Computed values

G0W0 from r2SCAN gives monoclinic lithium beryllium silicate (Pc) a theoretical G₀W₀ quasiparticle band gap of 9.79 eV.

G0W0 from r2SCAN predicts that Bi3NbO7 (C2221) has a theoretical G₀W₀ quasiparticle band gap of 3.18 eV.

G0W0 from r2SCAN predicts that tetragonal NaMgAs (P4/nmm) has a theoretical G₀W₀ quasiparticle band gap of 2.39 eV.

G0W0 from r2SCAN predicts that tetragonal ordered Cd0.2Zn0.8Se0.8S0.2 (I-4) has a theoretical G₀W₀ quasiparticle band gap of 2.64 eV.

G0W0 from r2SCAN gives tetragonal PrBi2O4Cl (P4/mmm) (against: CdTe) (remark: 4f levels left out) a theoretical G₀W₀ quasiparticle band gap of 2.59 eV.

G0W0 from r2SCAN gives sphalerite (zinc sulfide) a theoretical G₀W₀ quasiparticle band gap of 3.78 eV. In experiments on it, the band gap is 3.68 eV (zincblende, 300 K).

G0W0 from r2SCAN predicts that ilmenite NaBiO3 (R-3) has a theoretical G₀W₀ quasiparticle band gap of 3.06 eV. In the lab, NaBiO3 (R-3) shows a band gap of 2.53 eV.

G0W0 from r2SCAN gives chalcopyrite magnesium silicon arsenide a theoretical G₀W₀ quasiparticle band gap of 2.08 eV. When it is measured, the band gap is 1.83 eV.

G0W0 from r2SCAN gives Hg3CdS4 (I-42m) a theoretical G₀W₀ quasiparticle band gap of 0.63 eV.

G0W0 from r2SCAN predicts that chalcopyrite cadmium germanium phosphide (I-42d) has a theoretical G₀W₀ quasiparticle band gap of 1.57 eV. In the lab, it shows a band gap of 1.8 eV.

G0W0 from r2SCAN gives monoclinic BiWSbO6 (C2) (against: GaAs) a theoretical G₀W₀ quasiparticle band gap of 2.89 eV.

G0W0 from r2SCAN gives CaBi2Ta2O9 (Cmc21) a theoretical G₀W₀ quasiparticle band gap of 4.68 eV.